DFT results

Formula, Space group, Case, Method, Remark, Conduction-band effective mass [mₑ], expt.
Mg₄S₂SeTe, P3m1, -, DFT-PBEsol, -, 0.22, -
SnClI, Pnma, -, vdW-DF2, -, 0.53, -
C6Br6, P21/c, +1.5% biaxial strain in the (100) plane, HSE06+D3, -, 0.60, -
MgPb₃S₄, C2/m, -, rSCAN, -, 0.27, -
Ca₂CrVO₆, C2/m, -, DFT-r2SCAN, doubtful, 0.92, -
As₂SSe₂, R3̄m, -, TM, -, 0.15, -
BaSr₃O₄, Pm3̄m, -, AM05+U, -, 0.51, -
Hf₂SnSSe₅, P3m1, -, r2SCAN+rVV10, -, 0.44, -
Ag₂GeS₃, Cc, -, DFT-PBEsol, doubtful: the gap is so narrow that the bands may be inverted, 0.08, -
CaPb₂Te₃, Immm, on the lattice of CaSn2Te3, DFT-PBEsol, -, 0.15, -
Bi₂S₃, Pccn, -, DFT-PBEsol, -, 0.63, "Bi2S3 (Pnma): electron mass 0.76 m_e (polycrystal, 3.4e+19 carriers per cm³, 295 K)"
SrAl2P2, P63/mmc, -, MGGAC, -, 0.44, -
spinel CdGa₂O₄, -, at 4 GPa, GLLB-SC, -, 0.27, -
Cu₂ZnZrSSe₃, P1, -, DFT-PBEsol, -, 0.57, -
Cs2NaRhF6, Fm-3m, -, DFT-PBEsol, -, 1.87, -
alpha-Bi₂SeO₅, -, -, r2SCAN+D3(BJ), doubtful, 0.75, -